When ordered Cd0.5Zn0.5SnO2 (Pm) is calculated with SCAN+rVV10, the electron band mass is 0.22 mₑ.

When MoSi2-type AlAu2 (uniaxially strained by +1.6% along [110], zero transverse strain) is calculated with EAM (force field) (remark: without LO-TO splitting), the maximum zone-center phonon frequency (no LO-TO splitting) is 221 cm⁻¹.

Experiment gives Ca3Al3Si2TaO14 (P321) a static permittivity of 15.3 (along c, 295 K, free). We ran GGA-PBEsol on Ca3Al3Si2TaO14 (P321) and found that its static dielectric constant is 17.3.

Experiment gives In0.5Al0.5P (alloy, F-43m) a smallest direct gap of 2.61 eV (film, 6e+17 carriers per cm³, p-type cladding layer in laser structure, photoreflectance). We ran M08-SO on ordered In0.5Al0.5P (P3m1) (uniaxially strained by -2.25% along [0001], zero transverse strain) and found that its calculated smallest direct gap is 4.375 eV.

We ran HSE on magnesium diazide (Fddd) and found that its calculated VBM–CBM gap is 5.63 eV.

When Mg4Te3S (P-43m) is calculated with PET-MAD-S 1.6 (machine-learned potential), the modulus of rigidity (Hill average) is 15.23 GPa, the Hill Young's modulus EH is 40.54 GPa, the maximum zone-centre phonon frequency ω_max of the modelled cell is 297.6 cm⁻¹, the enthalpy of mixing ΔH_mix from the F-43m end members MgTe and MgS is 30.78 meV atom⁻¹, the polycrystalline Poisson's ratio ν (Hill average) is 0.331 and the polycrystalline longitudinal elastic wave velocity vl is 4.164 km/s.

We ran r²SCAN on SnCuYSe2S (Cc) (+2.4% biaxial strain parallel to (100), zero out-of-plane strain) and found that its min. optical phonon freq. at Γ (imag. as negative) is 47.03 cm⁻¹, its direction-averaged optical dielectric constant is 8.370 and its long-wavelength refractive index n∞ averaged over polarisation directions is 2.893.

When LuScCu2O2Te2 (P4mm) is calculated with GGA-PBEsol, the formation energy per atom is -1.74 eV/atom.

We ran PET-MAD-S 1.6 (machine-learned potential) on CuZr2Mg (P4mm) and found that its elastic stiffness coefficient c44 is 49.69 GPa, its polycrystalline Poisson's ratio ν (Hill average) is 0.303, its polycrystalline longitudinal elastic wave velocity vl is 4.309 km/s, its transverse sound velocity vt of the polycrystalline aggregate is 2.292 km/s and its elastic Debye temperature θD is 282.0 K.

When PtTa7 (I4/mmm) (-1% axial strain in the [100] direction) is calculated with BLYP, the calculated VBM–CBM gap is 0.00 eV.

When In2ScN3 (P-3m1) ((0001) plane strained biaxially by -2.25%) is calculated with PBEsol0, the calculated smallest direct gap is 2.957 eV.

When Ni2LaSrSb2 (P-3m1) is calculated with HSE, the min. optical phonon freq. at Γ (imag. as negative) is 70.62 cm⁻¹.

When ordered Zr0.5Ti0.5Si (Amm2) is calculated with GGA-PBEsol, the energy relative to the Pmn21 phase is 22.81 meV atom⁻¹, the polycrystalline Poisson's ratio ν (Hill average) is 0.243, the polycrystalline longitudinal elastic wave velocity vl is 7.384 km/s, the transverse sound velocity vt of the polycrystalline aggregate is 4.301 km/s and the elastic Debye temperature θD is 563.9 K.

When AgAuMg2 (Fm-3m) (I4/mmm before relaxation) is calculated with GGA-PBEsol, the formation energy per atom is -0.44 eV/atom.

When Zn3HfAg2 (P4/mmm) is calculated with PET-MAD-S 1.6 (machine-learned potential) (remark: doubtful: it relaxed to a cell whose proportions differ from the given one's by over 8%), the min. optical phonon freq. at Γ (imag. as negative) is 75.81 cm⁻¹.

When Ga2AlPAs2 (P3m1) (-0.75% biaxial strain in the (0001) plane) is calculated with OFR2, the atomic volume is 21.4 Å^3/atom.

When AlBiTe3 (P2_1/m) is calculated with GGA-PBEsol, the reciprocal of the direction-averaged inverse hole effective mass is 0.280 mₑ, the modulus of rigidity (Hill average) is 15.36 GPa, the Hill Young's modulus EH is 39.70 GPa, the polycrystalline Poisson's ratio ν (Hill average) is 0.292 and the polycrystalline longitudinal elastic wave velocity vl is 2.811 km/s.

We ran r²SCAN on InLiSeS (I2_12_12_1) and found that its reciprocal of the direction-averaged inverse hole effective mass is 0.545 mₑ.

When GeClBr (Pnma) is calculated with r2SCAN+rVV10, the calculated VBM–CBM gap is 3.06 eV.

We ran r2SCAN+D3(BJ)-ATM on ordered WNbGe0.5Si3.5 (P4mm) and found that its average DOS within approximately ±0.4 eV of the Fermi level is 0.232 states/eV per atom.

When PtN2O2 (R-3m) ((0001) plane strained biaxially by +1.5%) is calculated with rev-vdW-DF2, the atomic volume is 14.0 Å^3/atom.

We ran HSE on MoKCs2Br6 (Fm-3m) (using the Cs2KMoCl6 cell parameters) (remark: without LO-TO splitting) and found that its maximum zone-center phonon frequency (no LO-TO splitting) is 263 cm⁻¹.

When GaCu2ScO4 (P-3m1) is calculated with r²SCAN, the min. optical phonon freq. at Γ (imag. as negative) is 52.46 cm⁻¹.

We ran GGA-PBEsol on ZnFr2F5 (P4/mmm) (-1% axial strain in the [110] direction) and found that its E_strained − E_unstrained is 0.126 meV atom⁻¹ and its uniaxial stress (tension positive) is -0.208 GPa.